Computed values

Compound & Space group & System & experimental value & Theory & Remark & Result \\
\hline
RhCu5 & R32 & (10-10) surface, 5.1 Å film & - & DFT-r2SCAN & - & electron work function 4.48 eV \\
Cr$_2$CoB$_2$(101) slab & P4/mbm & 9.1 Å film & - & r2SCAN+rVV10 & - & net magnetization 0.98 μB per atom \\
AgCu$_5$P & P4/mmm & $\mathrm{O_{P}}$ defect, 1 in 4 & - & DFT-HSE06 & - & substitution energy 0.63 eV \\
ordered In$_{0.75}$Ga$_{0.25}$P & I-42m & - & - & DFT-r2SCAN & - & length of lattice vector a 5.794 angstrom; unit cell dimension c 11.57 angstrom \\
W2MoS5Te & P3m1 & P substituting for S (site 2 of 5), 1 in 20 & - & BEEF-vdW & - & substitution energy 1.53 eV \\
Sc$_4$Ir$_3$(0001) slab & R-3m & 7.3 Å film & - & mBEEF & - & theoretical band gap 0.00 eV \\
Ag$_6$Mo$_2$O$_7$F$_3$Cl & P3m1 & $\mathrm{S_{O}}$ defect (site 2 of 3), 1 in 14 & - & DFT (LDA) & doubtful: it includes the strain energy of another functional's geometry & substitution energy 1.78 eV \\
Ag3CuAl2 & P4mm & (110) surface, 8.6 Å film & - & DFT-HSE06 & doubtful: it includes the strain energy of another functional's geometry & E$_{surf}$ 0.95 J/m² \\
HgZnSSe(010) slab & Pm & 6.0 Å film & - & DFT-PBEsol & - & E$_{surf}$ 0.28 J/m² \\
Sc$_6$AsS$_5$ & C2/m & - & - & DFT-PBEsol & - & enthalpy of formation -1.93 eV/atom \\
Na2LaYTe3S & Pm & - & - & DFT-HSE06 & - & theoretical band gap 1.89 eV \\
Pt$_8$Ge & I4/mmm & - & - & DFT-HSE06 & - & DOS near E$_F$ (about ±0.2 eV) 0.760 states/eV per atom \\
full-Heusler MnCo$_2$Sn & - & $\mathrm{Cd_{Sn}}$ defect, 12.5% Cd & - & PBEsol+DMFT & - & largest screened d-shell local moment in the paramagnetic phase 3.512 Bohr magnetons; max. instantaneous d moment 3.669 Bohr magnetons \\
Nb$_2$RuCo$_3$(10-10) slab & P6$_3$/mmc & 8.2 Å film & - & DFT-HSE06 & doubtful & electron work function 4.00 eV \\
HfTe2Cl2 & C2/m & - & - & DFT-HSE06 & doubtful: it includes the strain energy of another functional's geometry & enthalpy of formation -1.17 eV/atom \\
Mg3Ag4Al & R-3m & Cd substituting for Al, 1 in 4 & - & DFT (LDA) & - & DOS near E$_F$ (about ±0.4 eV) 0.274 states/eV per atom \\
MgAg2SiTe4 & I-42m & - & - & DFT (LDA) & - & hole effective mass m$_h$* harmonically averaged over directions 0.170 m₀ \\
Sc$_2$Pd & Fd-3m & $\mathrm{Mg_{Sc}}$ defect (14-fold site), 1 in 16 & - & r2SCAN+SOC & - & substitution energy 0.31 eV \\
CdSn$_2$O$_2$Br$_2$ & - & $\mathrm{N_{O}}$ defect in a sheet, 16.7% N & - & DFT-r2SCAN & doubtful & electron affinity 5.47 eV \\
ordered Sn$_{0.5}$Si$_{0.5}$O$_2$(010) slab & Cmmm & 12.9 Å film & - & DFT-PBEsol & - & ionization potential 7.33 eV \\
TiS3 & P21/m & - & band gap = 0.9 eV (77 K, photocurrent spectroscopy) & MS1 & - & theoretical largest gap near E$_F$ 0.638 eV; theoretical gap between the highest occupied and lowest unoccupied levels 0.638 eV \\
2H-GaP & - & - & GaP (P63mc): band gap = 2.19 eV (nanostructure, film, 10 K, photoluminescence excitation) & DFT-HSE06 & - & theoretical largest gap near E$_F$ 2.184 eV; theoretical gap between the highest occupied and lowest unoccupied levels 2.184 eV \\
Pb$_3$SnS$_4$ & R-3m & - & - & DFT-HSE06 & - & average volume per atom 26.1 A^3/atom \\
AlGa$_2$N$_3$(100) slab & Cmc2$_1$ & 9.5 Å film & - & DFT-PBEsol & - & E$_{surf}$ 1.90 J/m² \\